calcium magnesium telluride (CaMgTe2) (P3m1), (0001) in-plane biaxial strain of +3.6%, no out-of-plane cell relaxation by PBE0@PBE => calculated lowest direct band-gap energy E_dir 3.454 eV
magnesium cadmium zinc telluride (MgCdZn2Te4) (Cm), (001) plane strained biaxially by -0.75% by GLLB-SC => calculated lowest direct band-gap energy E_dir 2.112 eV
barium zirconium hafnium oxide (Ba3ZrHf2O9) (P4/mmm) by PBE0@PBE => calculated lowest direct band-gap energy E_dir 6.129 eV
Zn5S3Se2 (R3m), at 3 GPa by r2SCAN+D3(BJ)-ATM => calculated lowest direct band-gap energy E_dir 2.278 eV
Li2NiO2 (Immm) by HSE => calculated lowest direct band-gap energy E_dir 4.100 eV
gamma-gallium selenide (R3m) by GGA-PBEsol => calculated lowest direct band-gap energy E_dir 0.672 eV [measured: band gap = 2.1 eV (Photoluminescence)]
lanthanum yttrium nitride (LaY3N4) (Cmmm), (001) plane strained biaxially by +2% by r2SCAN0 => calculated lowest direct band-gap energy E_dir 2.040 eV
8H-silicon carbide, (10-10) plane strained biaxially by -0.8% by WC => calculated lowest direct band-gap energy E_dir 2.745 eV [measured: unstrained SiC (cubic, F-43m): smallest direct gap = 6.0 eV (300 K)]